In the lab, unstrained ZnTe (F-43m) shows a volume of 28.08 Å³/atom (diffraction). bond-order (force field) predicts that ZnTe (space group P63mc) (+1% biaxial strain in the (0001) plane) has an atomic volume of 28 Å³/atom.
MACE-MPA-0 (machine-learned potential) gives Cr3Mo3Ge2 (space group R32) an atomic volume of 14 Å³/atom.